fcc Ir, neutral Ir self-interstitial (Irᵢ), supercell size: 27 atoms by DFT-PBEsol → density of states within about 0.4 eV of the Fermi level 0.902 states/eV per atom
rhombohedral InYTeSe (R3m, #160), (112̄0) slab, 8.4 Å thick film by MACE-MPA-0 (machine-learned potential) → surface energy 0.48 J/m2
orthorhombic ordered Zr₀.₅Ti₀.₅Si (Pmn2₁, #31), (100) slab, 5.6 Å thick film by DFT-PBE → work function 3.87 eV
rhombohedral MnSe (R3̄m, #166), neutral missing Mn atom (V_Mn), supercell of 28 atoms, under manganese-rich conditions by PET-OMat-S (machine-learned potential) → defect formation energy -0.42 eV
In3GaSe3Te (P3m1) by r2SCAN+D3(BJ) → calculated band gap 0.40 eV
CuPt-ordered In₀.₅Al₀.₅P, (112̄0) slab, 4.0 Å thick film by DFT-HSE06 → calculated band gap 2.81 eV; vs experiment: In0.5Al0.5P (zincblende random alloy, F-43m): smallest direct gap 2.6 eV (film, low-temperature optical absorption)
monoclinic ordered ZnSe₀.₅S₀.₅ (P2, #3) by MACE-MPA-0 (machine-learned potential) → highest zone-centre vibration of the computed cell 285.4 cm⁻¹
Pt₂Mo, thin film exposing the (001) face, thickness of about 12 Å, with substitution of the outermost Pt by Ag by DFT-PBEsol → mean distance to the nearest neighbour 2.712 Å, height between the outermost atoms 11.33 Å, distance from a replaced site to the nearest atom of the rest of the film 2.845 Å
tetragonal SnO by PBE+D3(BJ) → density of states within about 0.4 eV of the Fermi level 0.041 states/eV per atom
hexagonal AlTa (P6̄m2, #187), (112̄0) slab, 5.9 Å thick film by WC → work function 4.04 eV
trigonal Pb₂Ag₅O₆ (P3̄1m, #162), Na atom occupying an Ag lattice site (Na_Ag) (3-fold site), 1 out of 10 by DFT-PBEsol → density of states within about 0.4 eV of the Fermi level 0.108 states/eV per atom
rhombohedral ordered Mg₃Sb₁.₅As₀.₅ (R3̄m, #166) by SCAN → mean electron mass 0.26 m_e
Ca2SbCl (P3m1), (11-20) surface, 11.4 Å film by HSE06@PBE → ionization energy 4.28 eV
GaS (R-3m), Ge substituting for Ga, under +2.4% of biaxial strain in the (0001) plane, 1 in 14 by DFT (LDA) (remark: doubtful: it includes the strain energy of another functional's geometry) → substitution energy 1.74 eV
monoclinic Pd₃Pt₃Li₄B₂ (P2₁, #4), neutral Li antisite on the Pt site (Li_Pt) (site 1 of 3), supercell size: 24 atoms by DFT (LDA) → density of states within about 0.4 eV of the Fermi level 0.288 states/eV per atom
NaLaTe2 (R-3m), (10-10) surface, 6.6 Å film by DFT-r2SCAN → electron affinity 2.92 eV
trigonal PbGeC₂ (P3m1, #156), neutral missing Pb atom (V_Pb) (site 1 of 2), supercell size: 32 atoms by B3LYP (remark: doubtful: a missing or small moment may come from starting with too little spin, or none) → calculated gap between filled and empty levels 0.000 eV, net spin moment of the cell 0.000 μB, largest spin moment on one atom 0.000 μB
rock-salt MgTe, (110) slab, 12.5 Å thick film by DFT-PBEsol → surface energy 0.56 J/m2
A15 Mo3Os (Pm-3n), neutral Os-on-Mo antisite, 32-atom cell by DFT-r2SCAN → density of states within about 0.4 eV of the Fermi level 0.910 states/eV per atom
thortveitite-type Cd2As2O7 (C2/m), (110) surface, 5.5 Å film by PBE+D3 (remark: doubtful: the cell's symmetry or starting geometry may have kept it from a lower structure) → ionization energy 7.48 eV
orthorhombic AuNa₂KO₂ (Pnnm, #58), neutral missing K atom (V_K), supercell size: 24 atoms by RPBE → largest spin moment on one atom 0.127 μB
hexagonal AgBaAs (P6₃/mmc, #194), Cd atom occupying an Ag lattice site (Cd_Ag), 1 out of 8 by DFT-PBE → lattice constant a 4.663 Å, lattice constant c 9.171 Å, mean distance from the doped site to its 3 nearest neighbours 2.721 Å, change in volume per atom 0.992 %
RhCoAl2 (P4/mmm), (110) surface, 8.3 Å film by SevenNet-l3i5 (machine-learned potential) → surface energy 1.71 J/m2
NiAs-type CrSb by PET-OMat-S (machine-learned potential) → volume 20.5 Å³/atom; vs experiment: volume 19.88 Å³/atom (diffraction)
cubic Ca₃PI₃ (I4₁32, #214), Te atom occupying an I lattice site (Te_I), 1 out of 12 by DFT-PBEsol → lattice constant a 12.18 Å, mean distance from the doped site to its 4 nearest neighbours 3.094 Å, change in volume per atom -0.194 %
tetragonal ordered Ge₀.₅Si₂.₅N₄ (I4̄, #82), Ga atom occupying a Si lattice site (Ga_Si) (site 2 of 2), 1 out of 20 by DFT-PBEsol → net spin moment of the cell 1 μB, largest spin moment on one atom 0.056 μB
CuPt-type In₀.₅Ga₀.₅As, (112̄0) slab, 8.3 Å thick film by DFT-PBE → ionization energy 4.82 eV
2H-LaBr₂ by DFT-PBEsol (remark: doubtful) → density of states within about 0.4 eV of the Fermi level 0.871 states/eV per atom
cubic Ag₃Ti (Pm3̄m, #221), (111) slab, 7.1 Å thick film by DFT (LDA) (remark: doubtful: it includes the strain energy of another functional's geometry) → surface energy 1.37 J/m2
HfGeO4 (Cmmm), N substituting for O (next to 1 Ge and 2 Hf), 6.25% N by DFT-PBE → lattice constant a 6.561 Å, lattice constant b 6.692 Å, lattice constant c 3.088 Å, mean distance from the doped site to its 3 nearest neighbours 2.053 Å, change in volume per atom 0.772 %
kotulskite (PdTe) (P63/mmc), In substituting for Pd, 1 in 16 by WC (remark: doubtful: it includes the strain energy of another functional's geometry) → substitution energy 0.68 eV
monoclinic Pd₃PtZr₄Si₂Ge₂ (Pm, #6) by DFT-PBE → energy of mixing from Zr4PtPd3Si4 and Zr4PtPd3Ge4 in the Pm structure -5.211 meV/atom